Be2Pb3S3Se2 [Imm2] by PBEsol => volume 22.4 Å³ per atom
Mo$_6$IrRh intermetallic [Pm$\bar{3}$, No. 200] by rev-vdW-DF2 => volume 15.3 Å³ per atom
Sc$_3$Ni intermetallic [Cmcm, No. 63], -1.5% biaxial strain parallel to (001) by MACE-MPA-0 (machine-learned potential) => volume 20.3 Å³ per atom
cesium actinium selenide CsAcSe$_2$ [P6$_3$/mmc, No. 194] by HSEsol => volume 37.4 Å³ per atom
perovskite RbUO$_3$ by HSE06 => volume 16.1 Å³ per atom [observed: volume = 16.15 Å³/atom (diffraction)]
barium copper selenide BaCu$_2$Se$_2$ [Pnma, No. 62], -1.5% biaxial strain parallel to (001) by LDA => volume 19.9 Å³ per atom [observed: unstrained BaCu2Se2 (Pnma): volume = 21.78 Å³/atom (diffraction)]
V6MnCo [Cmmm], P4/mmm order by PBEsol => volume 12.0 Å³ per atom
LiNbRhAl [F-43m] by HSE06 => volume 14.2 Å³ per atom
Pt2Co5Cu [Cmmm] by EAM (force field) => volume 11.9 Å³ per atom
YbPo [Fm-3m] by PBEsol => volume 32.1 Å³ per atom [observed: volume = 35.00 Å³/atom (diffraction)]
alpha-cristobalite GeO2 [P41212] by PBEsol (remark: doubtful) => volume 14.9 Å³ per atom [observed: GeO2 (P42/mnm): volume = 9.21 Å³/atom (diffraction)]
BaZrO3 [I4/mcm] by MACE-MPA-0 (machine-learned potential) => volume 15.4 Å³ per atom [observed: BaZrO3 (Pm-3m): volume = 14.73 Å³/atom (diffraction)]
inverse perovskite Sr$_3$GeO [Pnma, No. 62] by r2SCAN => volume 25.9 Å³ per atom [observed: volume = 25.73 Å³/atom (diffraction)]
HfFe$_4$Cu intermetallic [F$\bar{4}$3m, No. 216] by r2SCAN => volume 13.4 Å³ per atom
zinc oxide ZnO [R3m, No. 160] by rigid-ion Morse (force field) => volume 11.6 Å³ per atom [observed: ZnO (P63mc): volume = 11.90 Å³/atom (293 K, diffraction)]
C6H6N2O5 [P21/c], at 1 GPa by r²SCAN+D3(BJ) => volume 9.2 Å³ per atom [observed: C6H6N2O5 (P21/c) at ambient pressure: volume = 10.14 Å³/atom (150 K, diffraction)]
Y$_3$CoAg$_2$ intermetallic [P4/mmm, No. 123] by r2SCAN => volume 22.4 Å³ per atom
Au3AsO6 [Cmmm] by PBEsol => volume 12.8 Å³ per atom
Ni$_3$In$_2$Bi intermetallic [P6/mmm, No. 191] by OFR2 => volume 17.4 Å³ per atom
Ba$_2$AgAuIn intermetallic [Pmmn, No. 59] by PET-MAD-S 1.6 (machine-learned potential) => volume 31.2 Å³ per atom
C$_{16}$H$_6$Cl$_2$N$_4$ [P2$_1$/c, No. 14] by r²SCAN+D3(BJ) => volume 11.2 Å³ per atom [observed: volume = 11.69 Å³/atom (296 K, diffraction)]
In$_5$BAs$_4$Sb$_2$ [P3m1, No. 156] by r²SCAN+SOC => volume 28.3 Å³ per atom
lead zinc sulfide Pb$_2$Zn$_3$S$_5$ [R3m, No. 160], under 3 GPa by r2SCAN => volume 23.4 Å³ per atom
magnesium zirconium nickel germanide Mg$_2$ZrNi$_4$Ge [P4/mmm, No. 123] by SOGGA => volume 13.6 Å³ per atom
TaNbRu$_2$Cu$_4$ intermetallic [Pmm2, No. 25] by r2SCAN => volume 13.6 Å³ per atom
WCrNi intermetallic [Imma, No. 74], +1% biaxial strain parallel to (010) by PET-MAD-S 1.6 (machine-learned potential) => volume 12.5 Å³ per atom
21H-SiC [P3m1, No. 156], -2% biaxial strain parallel to (0001) by Vashishta (force field) => volume 10.0 Å³ per atom [observed: unstrained SiC (R3m): volume = 10.35 Å³/atom (diffraction)]
potassium niobium vanadium sulfide K$_2$NbVS$_4$ [P$\bar{6}$m2, No. 187] by SevenNet-0 (machine-learned potential) => volume 20.2 Å³ per atom
cubic SrHfO3 [Pm-3m], started as Pm-3m by PBEsol => volume 13.7 Å³ per atom
TlMgSbBr$_6$ [P312, No. 149] by HSE06 => volume 36.0 Å³ per atom
Ti2Cr2C3N [R-3m] by r2SCAN => volume 9.0 Å³ per atom
Nb$_4$W$_2$Ta$_3$ intermetallic [P$\bar{3}$m1, No. 164] by r2SCAN => volume 17.4 Å³ per atom